tetragonal ZrCd$_3$ [I4/mmm] by PET-OMAD-S (machine-learned potential) → Hill shear modulus 29.87 GPa, Young's modulus (Voigt–Reuss–Hill average) 79.90 GPa, elastic stiffness c11 122.8 GPa, elastic stiffness c12 56.31 GPa, elastic stiffness c13 74.54 GPa, elastic stiffness c33 87.22 GPa
monoclinic ordered Hg$_{0.5}$Zn$_{0.5}$S [Cm], -0.8% biaxial strain in the (001) plane by GLLB-SC → directional harmonic mean hole mass ⟨1/m$_h$*⟩⁻¹ 0.299 mₑ
trigonal AsI$_3$ [P$\bar{3}$1m] by PET-OMAD-S+D3(BJ) (machine-learned potential) → Hill shear modulus 10.10 GPa, Young's modulus (Voigt–Reuss–Hill average) 25.42 GPa, elastic stiffness c11 41.90 GPa, elastic stiffness c12 10.05 GPa, elastic stiffness c13 6.92 GPa, elastic stiffness c33 29.39 GPa
rhombohedral ordered YIn$_{0.5}$Ga$_{0.5}$O$_3$ [R3] by r2SCAN meta-GGA → mean atomic volume 12.8 A^3/atom
orthorhombic Ba$_3$ZrTi$_2$O$_9$ [Cmmm], -0.8% uniaxial strain along [100] by PW91 (remark: doubtful: the result may have an error that comes from the set-up or the analysis) → m$_e$* 0.62 mₑ
high quartz (SiO$_2$), -1.5% biaxial strain in the (10-10) plane by non-SCC DFTB (tight binding) → ΔE vs. the undeformed cell 3.979 meV per atom, mean in-plane stress (negative in compression) -3.278 GPa
Co4Pd [Cmcm], +3% uniaxial strain along [100] by MEAM (force field) → ΔE vs. the undeformed cell 9.391 meV per atom, uniaxial tensile stress (negative in compression) 8.043 GPa
tetragonal Ba$_2$ZrSnO$_6$ [P4/mmm] by DFT-LDA (remark: doubtful) → directional harmonic mean hole mass ⟨1/m$_h$*⟩⁻¹ 1.074 mₑ
monoclinic Ba$_4$SbNbS$_8$ [C2/m] by GGA-PBE → mean atomic volume 28.1 A^3/atom
orthorhombic TiSiO$_4$ [Cmmm], +0.5% biaxial strain in the (010) plane by DFT-LDA → m$_e$* 0.78 mₑ
AgGaSn [I4mm], +2% biaxial strain in the (001) plane by MACE-MPA-0 (machine-learned potential) → mean atomic volume 21.8 A^3/atom
GaTe, two-dimensional crystal, +6% biaxial strain in its plane by HSE06@PBE → ionization potential (IP) 5.55 eV
monoclinic LiVF$_5$ [C2/c], no spin by PBE0 (remark: doubtful: it includes the strain energy of another functional's geometry) → energy relative to the solution obtained from ferromagnetic initial spins 1316 meV per V atom
Hf3GeO8 [P2/m] by MACE-MPA-0 (machine-learned potential) → K$_0$ 200 GPa
MgZr2N3Cl [P4/mmm] by MACE-MPA-0 (machine-learned potential) → elastic stiffness c44 27.82 GPa, Poisson's ratio (Hill) 0.298
tetragonal Na$_5$PF$_2$ [P4/mmm] by PBE+D3(BJ) → density of electronic states g(E) within roughly 0.2 eV on either side of the Fermi level 0.062 states/eV per atom
rhombohedral Cs$_2$CdSeSO$_6$ [R3m], at 4.5 GPa by LAK → m$_e$* 0.70 mₑ
rhombohedral GeSe [R3m] by PW91 → K$_0$ 37 GPa; vs experimental value: GeSe (Pnma): bulk modulus = 37.9 GPa
tetragonal ordered Al$_{0.5}$Ga$_{0.5}$P [P$\bar{4}$m2] by GGA-PBE → mean atomic volume 20.9 A^3/atom
Janus PtSSe [P3m1], P3m1 order with 100% unlike pairs by r2SCAN meta-GGA (remark: doubtful: it includes the strain energy of another functional's geometry) → energy relative to the P3m1 ordering with 60% unlike pairs -2.339 meV per atom
tetragonal ordered GaP$_{0.8}$As$_{0.2}$ [I$\bar{4}$m2] by PET-OMAD-S (machine-learned potential) → Hill shear modulus 43.60 GPa, Young's modulus (Voigt–Reuss–Hill average) 109.6 GPa, elastic stiffness c11 141.6 GPa, elastic stiffness c12 28.16 GPa, elastic stiffness c13 55.44 GPa, elastic stiffness c33 114.4 GPa
orthorhombic ordered Hf$_{0.75}$Zr$_{0.25}$N [Cmmm], +1% biaxial strain in the (001) plane by GGA-PBE → density of electronic states g(E) within roughly 0.2 eV on either side of the Fermi level 0.328 states/eV per atom, ΔE vs. the undeformed cell 3.645 meV per atom, mean in-plane stress (negative in compression) 4.926 GPa
trigonal Co$_2$Ag$_2$AlSb [P3m1] by SevenNet-l3i5 (machine-learned potential) → K$_0$ 90 GPa
ScNbO4 [Cmmm] by r2SCAN meta-GGA → m$_e$* 0.87 mₑ
ZnCdSn2O6 [R3], +1.2% uniaxial strain along [0001] by GGA-PBE → unit-cell parameter a 5.459 Å, lattice constant c 14.86 Å, mass density 6.640 g cm⁻³, mean nearest-neighbour (NN) spacing 2.085 Å, distance from zinc to the closest atom in its first coordination shell 2.070 Å, maximum distance from Zn to its first-shell neighbors 2.070 Å
c-BN, +2% biaxial strain in the (001) plane by DFT-LDA → ε$_∞$ (isotropic average) 4.580, polarization-averaged long-wavelength refractive index 2.140, birefringence n$_∥$ − n$_⊥$ relative to the optic axis -0.030; vs experimental value: unstrained BN (F-43m): electronic permittivity = 4.5; unstrained BN (cubic (zincblende), F-43m): refractive index = 2.117 (at 589 nm, 300 K); unstrained BN (hexagonal layered (hBN), P63/mmc): size of the birefringence = 0.9 (single crystal, at 250 nm, optically negative, imaging spectroscopic ellipsometry)
HT-LiCoO2, -1.5% (11-20) biaxial strain, out-of-plane dimension fixed by GGA-PBEsol (remark: doubtful) → directional harmonic mean hole mass ⟨1/m$_h$*⟩⁻¹ 3.339 mₑ
tetragonal ordered PbZr$_{0.5}$Hf$_{0.5}$O$_3$ [P4/mmm] by GGA-PBE → formation enthalpy -2.45 eV per atom
TiSnS3Se [P3m1], +1.6% biaxial strain in the (0001) plane by PBE+D3(BJ) (remark: doubtful: the gap is so narrow that the bands may be crossed or inverted) → calculated E$_g$ 0.05 eV
trigonal Ga$_2$CS [P3m1] by PET-OMAD-S (machine-learned potential) → elastic stiffness c44 36.35 GPa, Poisson's ratio (Hill) 0.242, v$_L$ (polycrystal) 5.833 km/s, speed of sound (shear waves, polycrystal) 3.405 km/s, Debye temperature from elastic constants 448.0 K
orthorhombic BaMgTe$_2$O$_7$ [Ama2] by r2SCAN meta-GGA → mean atomic volume 14.1 A^3/atom; vs experimental value: volume = 14.04 Å³/atom (296 K, diffraction)
trigonal ordered In$_{0.5}$Ga$_{0.5}$S [P$\bar{3}$m1], +1.5% biaxial strain in the (0001) plane, other dimensions held by PET-OMAD-S+D3(BJ) (machine-learned potential) → ΔE vs. the undeformed cell 3.796 meV per atom, mean in-plane stress (negative in compression) 1.745 GPa